Computed values

* Li2Ba3Au4 (I4/mmm, tetragonal): r2SCAN E_form -0.7 eV per atom
* SnP2S6 (R3): HSE06+D3 E_form -0.4 eV per atom
* AlO(CNO) (Pmmn, orthorhombic): r2SCAN+D4 E_form -1.0 eV per atom
* Cu2NiMnO6 (R3, rhombohedral): HSE06 E_form -0.9 eV per atom
* BiTeI (P-3m1, trigonal): rev-vdW-DF2 E_form -0.3 eV per atom [experiment: BiTeI (P3m1): formation enthalpy = -82.58 kJ/mol (298 K, EMF data of Aliev and Babanly 2008)]
* Si3(BO3)4 (I-43d, cubic): r2SCAN E_form -2.7 eV per atom
* TlZnMoO4(OH) (Pnma, orthorhombic): r2SCAN E_form -1.7 eV per atom
* HgSeO2F (P-1): r2SCAN+rVV10 E_form -1.0 eV per atom
* 1T-GeTe2: r2SCAN+D4 E_form 0.1 eV per atom
* Ba2TiSnO6 (Amm2, orthorhombic): r2SCAN+rVV10 E_form -3.0 eV per atom
* AgSiAs (R3m, rhombohedral): r2SCAN E_form 0.1 eV per atom
* WFeP (Pnma, orthorhombic): r2SCAN E_form -0.3 eV per atom
* KTlO2 (R-3m, rhombohedral): r2SCAN E_form -1.2 eV per atom
* LiOH (P4/nmm, tetragonal): r2SCAN+rVV10 E_form -1.7 eV per atom [experiment: formation enthalpy = -484.9 kJ/mol (tetragonal, 298 K)]
* ClO2 (P-1, triclinic): r2SCAN+rVV10 E_form 0.1 eV per atom
* TaMoTc2 (Fm-3m, cubic): r2SCAN E_form -0.2 eV per atom
* ordered Na2.5Li0.5Bi (R-3m, rhombohedral): r2SCAN+rVV10 E_form -0.5 eV per atom
* LiCrF6 (R-3, rhombohedral): r2SCAN+U E_form -2.6 eV per atom
* YZnH (P4/nmm): PBEsol E_form -0.3 eV per atom
* MgWO4 (C2, monoclinic): r2SCAN E_form -2.6 eV per atom [experiment: MgWO4 (P2/c): formation enthalpy = -1515.1 kJ/mol (298 K)]
* CsNaPO3F (P2_1/m, monoclinic): r2SCAN E_form -2.6 eV per atom
* CaPt3As (I4mm, tetragonal): r2SCAN E_form -0.8 eV per atom
* Zr5Si3 (I4/mcm): r2SCAN E_form -0.8 eV per atom [experiment: Zr5Si3 (P63/mcm): formation enthalpy = -147 kcal/mol, or -0.797 eV/atom (298 K)]
* Hg2SnSe4 (I-4, tetragonal): optB86b-vdW E_form -0.2 eV per atom
* KTmS2 (R-3m): r2SCAN E_form -2.2 eV per atom
* Li6CuCo2O6F3 (P-31m): r2SCAN+U E_form -2.1 eV per atom
* TiTa6W (R3m, rhombohedral): r2SCAN+rVV10 E_form 0.0 eV per atom
* CaZrMoH6 (F-43m, cubic): r2SCAN E_form -0.4 eV per atom
* LaAgSiS4 (I-4, tetragonal): r2SCAN+rVV10 E_form -1.3 eV per atom
* BaIn2Te4 (I-4, tetragonal): r2SCAN+rVV10 E_form -0.9 eV per atom
* ScSiS (P4/nmm, tetragonal): r2SCAN E_form -1.3 eV per atom
* BaYbCdSb2 (Cmc2_1, orthorhombic): r2SCAN+rVV10 E_form -1.0 eV per atom